First-principles data

* Ba2ScBiO6 (space group R-3), neutral Li interstitial, 30-atom cell, from the pure elements: optB88-vdW (remark: doubtful: it includes the strain energy of another functional's geometry) formation energy 0.00 eV
* Al2V2O7 (space group C2/c, monoclinic), (001) surface plane, 9.7 Å thick film: LDA+U largest spin moment on one atom 1.076 μB
* CaSc2Pt3 (space group P4/mmm, tetragonal), substitutional Cd impurity at the Ca site, substitution level 1/4: PET-OMAD-S (machine-learned potential) substitution energy 0.82 eV
* Ca2Pt2Sn (space group Immm, orthorhombic), (100) surface plane, 4.4 Å thick film: GGA-PBEsol density of states within about 0.2 eV of the Fermi level 0.792 states/eV per atom
* YSc2N3 (space group Pmmn, orthorhombic), substitutional Al impurity at the Sc site (site 1 of 2), substitution level 1/8: PET-OMAD-S+D3(BJ) (machine-learned potential) substitution energy 2.52 eV
* ZrRu2Ge2 (space group I4/mmm, tetragonal): r2SCAN meta-GGA formation energy -0.49 eV per atom
* In2Ga3AsSb4 (space group R3m, rhombohedral), (11-20) surface plane, 8.8 Å thick film: HSEsol computed band gap 1.26 eV
* La3CoAl3Sn2 (space group P-62m), (10-10) surface, 19.2 Å film: vdW-DF-C09 (remark: doubtful: it includes the strain energy of another functional's geometry) surface energy 1.15 J/m²
* WRu2Al (space group Fm-3m, cubic), neutral antisite Ru on the Al sublattice, 32 atoms per supercell: SG4 density of states within about 0.4 eV of the Fermi level 0.805 states/eV per atom
* ScGa3Al3N7 (space group Cm, monoclinic), neutral missing N atom (site 5 of 7), 42 atoms per supercell: HSE06 hybrid DFT computed widest gap near the Fermi level 1.563 eV, computed gap between filled and empty levels 1.125 eV, net spin moment of the cell 1 μB, largest spin moment on one atom 0.099 μB
* LaIrSn3 (space group I4mm, tetragonal), (100) surface plane, 4.8 Å thick film: PET-OMAD-S (machine-learned potential) surface energy 0.73 J/m²
* RuO2 (space group C2/m): r2SCAN+rVV10 density of states within about 0.2 eV of the Fermi level 0.508 states/eV per atom
* Ca6Sc2N2BiSb3 (space group C2, monoclinic): GGA-PBEsol volume 23.8 Å³ per atom
* MgLa2Co2 (space group C2/m, monoclinic), (100) surface plane, 8.7 Å thick film: r2SCAN meta-GGA density of states within about 0.2 eV of the Fermi level 0.744 states/eV per atom
* Ga3BP4 (space group Amm2, orthorhombic), substitutional In impurity at the B site, substitution level 1/4: r2SCAN+rVV10 computed widest gap near the Fermi level 1.375 eV, computed gap between filled and empty levels 1.375 eV
* Ag3GaBi3S8 (space group R-3m), neutral O interstitial, 30-atom cell, from the pure elements: SCAN+rVV10 (remark: doubtful: it includes the strain energy of another functional's geometry) formation energy -0.90 eV
* scheelite-type lithium scandium tetrafluoride, (001) surface plane, 5.0 Å thick film: r2SCAN+rVV10 electron affinity 2.20 eV
* BaHfAu2Ga2 (space group P-6m2, hexagonal): vdW-DF3-opt1 density of states within about 0.2 eV of the Fermi level 0.506 states/eV per atom
* SnSi4C3Ge2 (space group Imm2), sheet, 1 layer: MACE-MPA-0 (machine-learned potential) (remark: doubtful: it includes the strain energy of another functional's geometry) formation energy 0.22 eV per atom
* strontium hexafluorotitanate, film with its surfaces parallel to the (110) planes, thickness: approx. 9 Å, indexing: ordered cell, substitution: Cl for outermost F: GGA-PBEsol electron affinity 5.17 eV
* LaIr2GeSi (space group I4mm, tetragonal), (100) surface plane, 4.1 Å thick film: r2SCAN+SOC (remark: doubtful) work function 4.13 eV
* In2SeS (space group Imm2): HISS computed band gap 1.80 eV
* Ba2HfSe4 (space group P21/m, monoclinic), substitutional Na impurity at the Ba site (site 2 of 2), doped with 25% sodium: rMGGAC computed widest gap near the Fermi level 2.223 eV, computed gap between filled and empty levels 0.000 eV
* ordered Zr0.5Ti0.5Se2 (space group C2/m, monoclinic): rev-vdW-DF2 volume 23.7 Å³ per atom [measured: Zr0.5Ti0.5Se2 (P2/m): volume = 23.13 Å³/atom (diffraction)]
* NpFe2Ge2 (space group I4/mmm), (100) surface, 4.0 Å film: rev-vdW-DF2 work function 4.54 eV
* Sn2Si5C (space group Pm, monoclinic): HSE06 hybrid DFT computed band gap 0.00 eV
* L12 PtNi3 (space group Pm-3m, cubic): PBEsol+DMFT largest lasting moment of a d shell in the paramagnet 0.302 μB, largest instantaneous moment of a d shell 1.053 μB, mass enhancement of the quasiparticles 1.945
* Mg2NiAg (space group P4/mmm, tetragonal), (110) surface plane, 19.5 Å thick film: DFT-LDA (remark: doubtful: it includes the strain energy of another functional's geometry) surface energy 1.24 J/m²
* Sr2GaSbP (space group P21/m, monoclinic), (010) surface plane, 6.6 Å thick film: MACE-MPA-0 (machine-learned potential) surface energy 0.59 J/m²
* Mg3CuAl3Ge2 (space group P-62m), (10-10) surface, 11.6 Å film: GGA-PBEsol surface energy 0.89 J/m²
* HfCo2NiSi5 (space group P3m1, trigonal), neutral missing Si atom (site 4 of 5), 36-site supercell, all Δμ = 0 relative to the elemental phases: r2SCAN meta-GGA formation energy 2.72 eV
* orthorhombic-II hafnium oxide, substitutional Cd impurity at the Hf site, substitution level 1/8: r2SCAN+rVV10 net spin moment of the cell 2 μB, largest spin moment on one atom 0.409 μB